{"formula": "Zr3TiAu4In8", "sg": "I4/mmm", "xc": "DFT-r2SCAN", "formation enthalpy [eV/atom]": -0.41}
{"formula": "SrPdP (strontium palladium phosphide)", "sg": "I4_1md", "case": "(100) surface plane, 10.5 Å film", "xc": "DFT-PBEsol", "electron work function [eV]": 3.31}
{"formula": "ordered Sn0.25Ge0.75", "sg": "R-3", "xc": "BLYP", "remark": "doubtful: it includes the strain energy of another functional's geometry", "formation enthalpy [eV/atom]": 0.24}
{"formula": "HfTa3V4C8 (hafnium tantalum vanadium carbide)", "sg": "Pm", "case": "substitutional Mo on the vanadium site (Mo_V) (site 2 of 4), 1 in 8", "xc": "DFT-r2SCAN", "DOS near EF (about ±0.4 eV) [states/eV per atom]": 0.407}
{"formula": "NiB2VO6", "sg": "R-3", "case": "substitutional Au on the Ni site (Au_Ni), 1 in 4", "xc": "DFT-PBEsol", "remark": "not the ground state", "DOS near EF (about ±0.4 eV) [states/eV per atom]": 0.344, "spin polarisation in the vicinity of the Fermi level [%]": 64.38, "total spin magnetic moment of the cell [μB]": 8.994, "largest local magnetic moment (spin contribution) [μB]": 1.534}
{"formula": "MgCd4Se2Te3", "sg": "R3m", "xc": "BEEF-vdW", "remark": "doubtful: it includes the strain energy of another functional's geometry", "formation enthalpy [eV/atom]": -0.58}
{"formula": "V2W3CN4", "sg": "Amm2", "xc": "DFT-PBEsol", "DOS near EF (about ±0.4 eV) [states/eV per atom]": 0.363}
{"formula": "CsScCdBr6 (cesium scandium cadmium bromide)", "sg": "P312", "case": "(11-20) surface plane, 14.0 Å film", "xc": "DFT-PBEsol", "ionisation energy [eV]": 6.82}
{"formula": "germanium(II) selenide (GeSe)", "sg": "Imm2", "case": "(100) surface plane, 11.3 Å film", "observed": "GeSe (Pnma): electron affinity = 4.27 eV (ionisation energy less the band gap)", "xc": "DFT-r2SCAN", "electron affinity χ [eV]": 4.27}
{"formula": "Co-Cu compound Co5Cu2", "sg": "R-3m", "case": "(11-20) surface plane, 3.7 Å film", "xc": "PBEsol+DMFT", "largest screened d-shell local moment in the paramagnetic phase [μB]": 1.474, "instantaneous d-shell moment (maximum over sites) [μB]": 1.823, "ratio of the quasiparticle effective mass to the band mass": 4.059}
{"formula": "In4GaAs2Sb3", "sg": "Imm2", "case": "(100) surface, 6.7 Å film", "xc": "DFT (LDA)", "electron affinity χ [eV]": 4.61}
{"formula": "Pb3CdSnTe5", "sg": "Cm", "case": "(010) surface, 4.5 Å film", "xc": "HISS", "computed Eg^dir [eV]": 1.940}
{"formula": "ordered PtS0.75Se1.25", "case": "atomically thin sheet", "xc": "DFT-PBEsol", "remark": "doubtful", "ionisation energy [eV]": 5.75}
{"formula": "Ru3Co3Ni2Al4", "sg": "P2/m", "case": "Pd substituting for Co (8-fold site), 11.1% Pd", "xc": "DFT-r2SCAN", "DOS near EF (about ±0.4 eV) [states/eV per atom]": 0.759, "spin polarisation in the vicinity of the Fermi level [%]": -13.25, "total spin magnetic moment of the cell [μB]": 9.985, "largest local magnetic moment (spin contribution) [μB]": 1.389}
{"formula": "Zr2TaRh", "sg": "P4/mmm", "case": "(110) surface, 7.0 Å film", "xc": "r²SCAN+rVV10", "DOS near EF (about ±0.2 eV) [states/eV per atom]": 1.314}
{"formula": "Hf-Pd-Cu compound Hf2PdCu2", "sg": "P4/mbm", "case": "(100) surface plane, 13.6 Å film", "xc": "vdW-DF-C09", "electron work function [eV]": 3.46}